Calculated properties

CaMn₂Pt₃ (P6/mmm)
functional: DFT (r2SCAN)
mean atomic volume: 18.2 Å³ per atom

In₃Ta₃O₆(BO₃)₂ (P6̄2m)
functional: r²SCAN+rVV10
mean atomic volume: 13.3 Å³ per atom

Sc₃AlB (Pm3̄m)
functional: hybrid DFT (HSE06)
mean atomic volume: 20.0 Å³ per atom

RbZnAlP2 (Pnma)
functional: DFT (r2SCAN)
net magnetization: 0.00 μB per atom

BiRhO₃ (R3c)
functional: DFT (r2SCAN)
heat of formation: -1.06 eV/atom

NaLiS (P4/nmm), temperature: 300, bands: hse06, carriers: holes, doping: 19
functional: perturbation theory (r²SCAN)
high-frequency dielectric constant used as input to AMSET: 3.6

In₂Pb₄Sn (R3̄m)
functional: PBEsol with the coupling to phonons
γ: 19.49 mJ/(mol K²)

Ti₃Ag₃O (P4/mmm)
functional: DFT (r2SCAN)
mean atomic volume: 15.1 Å³ per atom

ordered Hg₀.₅Cd₀.₅S (Ibam), gap: HSE06, wavelength: 589, thickness: 500
functional: r²SCAN+rVV10
computed E_P at the smallest direct gap: 1.98 eV

Na2Ca3AuSb3 (Imm2)
functional: hybrid DFT (HSE06)
heat of formation: -0.78 eV/atom

Na₄Pt₃ (P4/mmm)
functional: DFT (r2SCAN)
ρ_calc: 8.07 g/cm3
atomization energy per atom: 3.00 eV/atom
N(E_F): 0.242 per eV per atom

LiAgI₂ (Pmc2₁)
functional: r²SCAN+rVV10
pressure derivative of the average refractive index (dn/dP): 28.03 10⁻³ per GPa
max. stress optical coefficient (SOC): 55.9 per TPa
max. AOFM for longitudinal acoustic waves: 35.75 10⁻¹⁵ s³/kg
maximum Brillouin figure of merit n⁷p²/(ρv): 446.6 10⁻⁹ m² s/kg

TlAgSe (Pnma)
functional: DFT (r2SCAN)
mean atomic volume: 24.8 Å³ per atom
experiment: volume = 25.11 Å³/atom (diffraction)

Sc₂PH₂ (P3̄m1)
functional: DFT (r2SCAN)
net magnetization: 0.00 μB per atom

KNaB₂O₄ (P1)
functional: DFT (r2SCAN)
mean atomic volume: 12.7 Å³ per atom

Li₃(NH₂)₂Br (Immm)
functional: DFT (r2SCAN)
mean atomic volume: 11.6 Å³ per atom